| crystal | space group | method | volume [Å3/atom] | experiment |
|---|---|---|---|---|
| BaHfSe2S | Pnma | r2SCAN+rVV10 | 26.3 | - |
| K1 Te2 Tl1 | No. 140 | r2SCAN+rVV10 | 34.3 | - |
| Br4 K2 Pd1 | No. 123 | optB86b-vdW | 32.8 | volume 33.79 Å³/atom (diffraction) |
| Ni3Se2S | P63/mmc | r2SCAN | 15.5 | - |
| Cr3RhN | Pm-3m | PBE | 11.3 | - |
| Ga1 In1 S2 | No. 140 | r2SCAN+rVV10 | 22.7 | - |
| Br2 Cl2 Fr2 Pd1 | No. 64 | r2SCAN+rVV10 | 34.8 | - |
| Ta4 V3 | No. 191 | r2SCAN | 16.2 | - |